copper indium telluride (CuInTe2) (Pmn2_1), (1 0 0) facet, 6.6 Å thick layer
functional: HISS+SOC
calculated smallest direct gap: 1.278 eV
experiment: bulk CuInTe2 (I-42d): band gap 0.95 eV

lithium cadmium borate (LiCdBO3) (P-1)
functional: HISS+SOC
calculated smallest direct gap: 5.196 eV

MoSSe (Pnnm)
functional: MVS
calculated smallest direct gap: 1.589 eV

ordered Hg0.4Zn0.6S0.4Te0.6 (Imm2), (1 0 0) facet, 8.4 Å thick layer
functional: HSE
calculated smallest direct gap: 1.481 eV

Ti2TeSe6 (C2/m), sheet, 2L
functional: MS-B86bl
calculated smallest direct gap: 0.303 eV

BaCaCdPAs (Cmc21)
functional: HSE
calculated smallest direct gap: 1.594 eV

WMoS4 (Cmm2), sheet, 1 layer
functional: HSEsol
calculated smallest direct gap: 2.202 eV
experiment: bulk WMoS4 (alloy, P63/mmc): smallest direct gap 1.92 eV (80 K, reflectance)

ordered In0.5GaAl0.5O3 (C2/c), (0 1 0) facet, 9.0 Å thick layer
functional: vdW-DF2
calculated smallest direct gap: 1.215 eV

aluminium arsenate (AlAsO4) (P2_1)
functional: HSE
calculated smallest direct gap: 6.301 eV

Rb3BAs2 (C2/c), (1 1 0) facet, 13.0 Å thick layer
functional: HISS
calculated smallest direct gap: 1.924 eV

AuLiS2 (C2/m), (1 0 0) facet, 10.1 Å thick layer
functional: GGA-PBEsol
calculated smallest direct gap: 1.050 eV

Cu2BaSe2 (P-3m1), (11-20) facet, 6.3 Å thick layer
functional: HISS+SOC
calculated smallest direct gap: 2.271 eV
experiment: bulk Cu2BaSe2 (Pnma): band gap 1.63 eV (diffuse reflectance)

Ti2WSiC4 (P3m1), (11-20) facet, 4.8 Å thick layer
functional: DFT-LDA
calculated smallest direct gap: 0.333 eV

Rb2PdCl3I (Amm2), (110) surface, 10.3 Å film
functional: HSE
calculated smallest direct gap: 2.534 eV

NbRhO4, (001) film, ~13 Å thick, indexed on the ordered crystal's axes, outermost O replaced by S
functional: HISS+SOC
calculated smallest direct gap: 1.702 eV

CsRb4Br5 (Immm), (001) surface, 12.2 Å film
functional: DFT-LDA
calculated smallest direct gap: 3.526 eV

ordered Cd0.5Zn0.5O (Cmc2_1)
functional: HSE
calculated smallest direct gap: 1.374 eV

Ga2Al2AsSb3 (Cm), (010) surface, 10.7 Å film
functional: HSE
calculated smallest direct gap: 1.415 eV

ordered Hg0.75Zn0.25Se (I-42m), (1 0 0) facet, 12.0 Å thick layer
functional: HSE
calculated smallest direct gap: 1.373 eV

Mg2GeSe4 (I-42m), (1 0 1) facet, 10.5 Å thick layer
functional: GGA-PBEsol
calculated smallest direct gap: 1.931 eV
experiment: bulk Mg2GeSe4 (orthorhombic, Pnma): band gap 2.02 eV (single crystal)

AlB2N2P (I-4m2), (100) surface, 5.9 Å film
functional: HISS
remark: doubtful: the cells may differ in a second way, such as a distortion that only some of them made, so their differences needn't come from the stated change
calculated smallest direct gap: 2.522 eV

2H-gallium(III) phosphide, (11-20) facet, 5.7 Å thick layer
functional: r²SCAN
calculated smallest direct gap: 1.731 eV
experiment: GaP (wurtzite, P63mc): band gap 2.13 eV (nanostructure, 4 K)

Pb2AgClBr4 (C2/m), (1 0 0) facet, 5.9 Å thick layer
functional: HSE12
calculated smallest direct gap: 3.366 eV

BaSbO2Cl (Cmcm), (1 0 0) facet, 11.6 Å thick layer
functional: HSE
calculated smallest direct gap: 2.829 eV